Q: What does r2SCAN give for a (001)-oriented surface of Pd5RhTe4 [P1]?
A: The adsorption energy of H by r2SCAN is -0.13 eV.

Q: What does r2SCAN give for PaPt8 [I4/mmm]?
A: The shear modulus is 54 GPa and the Young's modulus is 151 GPa.

Task: estimate the r2SCAN+rVV10 result for FIrN6 [Pnma].
Answer: formation energy -0.18 eV/atom

Task: estimate the PBEsol result for CuIn5Rh6 [C2/m].
Answer: density 11.13 g/cm³, energy above competing phases -6 meV/atom and states at Fermi level 0.20 per eV per atom

Task: estimate the r2SCAN result for C2PbS2Ta3 [P6_3/mmc].
Answer: shear modulus 48 GPa and Young's modulus 128 GPa

Q: What does r2SCAN give for In5Rh6Ta [R3m]?
A: The volume is 18.2 Å³/atom.

Task: estimate the r2SCAN+U result for a (11-1)-oriented surface of CdNiO6Si2 [C2/c] (remark: perhaps lowered by a distortion).
Answer: surface energy 1.10 J/m2

Q: What does r2SCAN+U give for MoO4Pt [I-4]?
A: The volume is 15.8 Å³/atom.

Q: What does r2SCAN give for CoIrSi2 [P21/m]?
A: The volume is 12.7 Å³/atom.

Q: What does the study of doping limits (r2SCAN+rVV10, against HSE06's band edges) give for tetragonal germanium disulfide [I-42d]?
A: The p-type doping limit above the valence-band top is 0.08 eV.

Task: estimate the r2SCAN+rVV10 result for RbScTe2 [R-3m].
Answer: density 4.76 g/cm³, energy above competing phases -58 meV/atom and cohesive energy 3.99 eV/atom

Task: estimate the r2SCAN result for the (111) surface of MnNi3Si8 [Pm-3m] (slab: large).
Answer: adsorption energy of H by r2SCAN -0.26 eV, adsorption energy of S by r2SCAN -1.00 eV and adsorption energy of H less that of S by r2SCAN 0.74 eV

Task: estimate the r2SCAN result for a (20-1)-oriented surface of Cu15Ir8O30Sc7 [C2/m] (remark: may be polar).
Answer: surface energy 1.33 J/m2

Task: estimate the r2SCAN result for ErPt3Ga2 [P63/mmc] (remark: 4f moments left out).
Answer: magnetic moment 0.00 μB/atom

Q: What does r2SCAN+rVV10 give for beryllium fluoride [Cm]?
A: The formation energy is -3.50 eV/atom.
When BeF2 (phase not stated) is measured, the formation enthalpy is -1014 kJ/mol (298 K).

Task: estimate the r2SCAN result for Ba4Nb2O17Rb4TiW [P1].
Answer: bulk modulus 49 GPa

Q: What does r2SCAN+rVV10 give for IrSiTe [Fdd2]?
A: The density is 9.99 g/cm³, the energy above competing phases is 60 meV/atom and the cohesive energy is 5.46 eV/atom.

Q: What does HSE06 give for SiC [Pbca]?
A: The calculated band gap is 3.55 eV.
In the lab, SiC (4H, P63mc) shows a band gap of 3.2 eV (scanning tunnelling spectroscopy).

Task: estimate the r2SCAN+rVV10 result for RbRhS2 [R-3m].
Answer: bulk modulus 75 GPa

Task: estimate the PBEsol result for Sc3SiB6 [Pmma].
Answer: bulk modulus 179 GPa

Task: estimate the r2SCAN+D4 result for Te7Ti3 [Pmmn].
Answer: density 6.03 g/cm³ and states at Fermi level 0.38 per eV per atom

Task: estimate the r2SCAN result for Co2GaPt3 [Immm].
Answer: largest atomic moment 2.20 μB, magnetisation 0.66 T, size of the spin polarisation at Fermi level 40 % and lead of parallel spins over the best other order 46.4 meV per magnetic atom

Q: What does r2SCAN+U+rVV10 give for manganese selenate [R-3]?
A: The magnetic moment is 0.00 μB/atom.

Task: estimate the r2SCAN+U result for Ni2O16Zr7 [I4_1/amd].
Answer: calculated band gap 1.86 eV